Calculated properties

| crystal | space group | case | functional | remark | magnetic moment [μB per atom] | experimental value |
|---|---|---|---|---|---|---|
| PtCo$_2$Ni | P3m1 | - | r2SCAN | - | 1.2 | - |
| FePb2TaO6 | Fm-3m | - | LDA+U | not the ground state | 0.5 | - |
| CuGaCr$_2$Se$_6$ | R3 | - | r2SCAN | - | 0.4 | - |
| iron | I4/mmm | shear strain of +3.38% between the [110] and [001] directions | PBE | - | 0.0 | Fe (bct, I4/mmm): saturation moment per atom = 2.2 μB (40 K, 0.8 nm film on MgO(001), Au capped, polarised neutron reflection) |
| CrMoAl$_8$ | C2/m | - | RPBE | - | 0.1 | - |
| WFe$_2$Al | Fm$\bar{3}$m | - | PBE | not the ground state | 0.2 | - |
| Sr$_2$Fe$_2$F$_9$ | P2$_1$ | - | r2SCAN | - | 0.0 | - |
| MnSe | P63/mmc | - | AM05 | not the ground state | 2.0 | - |
| MnTaO$_2$S$_2$ | Pm | under an applied pressure of 8 GPa | r2SCAN | - | 0.7 | - |
| L21 Ni$_2$MnIn | - | -1.6% (001) biaxial strain | PBE | - | 1.1 | unstrained Ni2MnIn (Fm-3m): saturation moment per atom = 1.1 μB |
| Fe2SiO4 | Fmm2 | +4.5% shear strain between [010] and [100] | LDA | - | 0.0 | - |
| Ca2NiMoO6 | Fm-3m | - | r2SCAN | - | 0.0 | - |
| MnCoB$_2$ | Pmn2$_1$ | - | r2SCAN | - | 0.5 | Co0.5Mn0.5B (alloy, Pnma): saturation moment per atom = 0.4245 μB (VSM) |
| Ta$_2$Fe$_3$Pd | P6$_3$/mmc | - | PBE | - | 0.0 | - |
| Mn$_2$CoO$_3$ | P$\bar{3}$m1 | - | PBE | - | 1.9 | - |
| Ni$_5$Pd$_3$ | I4/mmm | - | LDA | - | 0.6 | - |
| Fe$_5$CoB$_6$ | Amm2 | +3.6% (100) biaxial strain | WC | - | 0.7 | - |
| titanium monofluoride | P6$_3$mc | under an applied pressure of 10 GPa | PBE | - | 0.4 | - |
| CoB$_2$GeO$_6$ | R$\bar{3}$ | - | PBE+U | - | 0.3 | - |
| BaMnIrAs$_2$ | I$\bar{4}$m2 | - | r2SCAN | - | 0.6 | - |
| μ-Nb6Fe7 | R-3m | +2% biaxial strain in the (0001) plane, other dimensions held | PBE | - | 0.7 | - |
| SrFePt | Imma | under uniaxial strain of +1.2% in the [100] direction | PBE | - | 0.9 | - |
| Mn$_2$SbCd | P$\bar{6}$m2 | - | PBEsol | - | 1.8 | - |
| V$_9$Ga$_2$Sn | Pmmm | - | PBE | - | 0.0 | - |
| LaBiFe2O6 | R3 | +1.6% biaxial strain in the (0001) plane | r2SCAN | - | 1.0 | - |
| Mn$_2$CoAu | P4/mmm | shear strain of +5.4% between the [110] and [001] directions | PBE | not the ground state | 2.2 | - |
| CaFe$_2$Ga$_3$ | Cmcm | - | PBE | - | 0.0 | - |
| manganese aluminum | Pm$\bar{3}$m | - | PBEsol | - | 0.9 | - |
| Mo2V2S7Se | Pm | - | optB88-vdW | - | 0.1 | - |
| Co$_2$Au$_3$In$_3$ | P3m1 | under uniaxial strain of +1.5% in the [0001] direction | r2SCAN+rVV10 | - | 0.4 | - |
| Gd2Fe17B2 | C2/m | - | PBE+U | - | 1.1 | - |
| FePd$_2$Pt | Pmmm | - | PBE | - | 1.0 | - |